[HSE06] CsN₂Ta (I-42d): calculated band gap = 3.20 eV [experimental value: CsN2Ta (Fd-3m): band gap 2.2 eV (powder, diffuse reflectance)]
[r²SCAN] FNa₃Te (Pm-3m): V/N = 20.3 Å³ per atom
[r2SCAN+rVV10] Ru₁₀Si₃Sn₂Ti₅(11-2) slab (C2/m): surface energy σ = 2.88 J/m2
[r2SCAN+rVV10] RaCu2TiS4 (P3121): V/N = 22.2 Å³ per atom
[r2SCAN+U ΔSCF, scaled to measurement] CaLi₂Mg₁₀N₁₂Sr₃Y₂ (C2/m): est. first 4f-to-5d transition energy of Ce(III) in absorption = 1.64 eV
[r²SCAN] AuNNi₃(100) slab (Pm-3m): surface energy σ = 1.56 J/m2
[r²SCAN] N₁₅Sc₁₄Th (I4/m): crystallographic density Dx = 5.00 g/cm³, formation energy ΔEcp relative to the most competing phases = 40 meV per atom, cohesive energy of the solid = 6.58 eV atom⁻¹, density of states at the Fermi energy = 0.08 per eV per atom
[HSEsol] Mg11Hg4GeTe16 (P1): calculated band gap = 1.66 eV
[r²SCAN] CsV4O8 (Cm), (001) surface (remark: may be polar): surface energy σ = 0.43 J/m2
[r2SCAN+U] IrMo₄O₁₂Sc (Cmm2) (remark: the magnetic order is undecided): largest atomic magnetic moment = 1.19 Bohr magnetons, saturation magnetization = 0.34 T, absolute spin polarisation at the Fermi level = 100 %, energy of the lowest non-ferromagnetic order relative to the ferromagnetic state = 2.6 meV per magnetic atom
[r²SCAN] K2Sc12Ge3PS11 (C2): crystallographic density Dx = 3.27 g/cm³, formation energy ΔEcp relative to the most competing phases = 10 meV per atom, cohesive energy of the solid = 5.22 eV atom⁻¹, density of states at the Fermi energy = 0.11 per eV per atom
[r²SCAN] Y7Bi3O10Cl10 (Pm): V/N = 18.2 Å³ per atom
[r²SCAN] Ba₂Ge₃Pd (P6/mmm): bulk elastic modulus = 54 GPa
[r²SCAN] Cu₃In₃Ni₂Pd₄ (P4/mmm): V/N = 14.6 Å³ per atom
[PET-MAD, on structures that it relaxed and DFT didn't] Heusler MnNi₂Sn(110) slab (remark: on (110), next to Mn and Ni): activation energy for CO* dissociation (ML potential energies and geometries) = 1.19 eV, transition-state energy ETS for dissociative adsorption of CO (ML force field for both relaxation and energies) = -1.41 eV, machine-learned force field (MLFF) energy of side-by-side CO dissociation products at MLFF-optimized geometries = -3.30 eV
[r²SCAN] Hf4Zr3SbO16 (P1): V/N = 11.6 Å³ per atom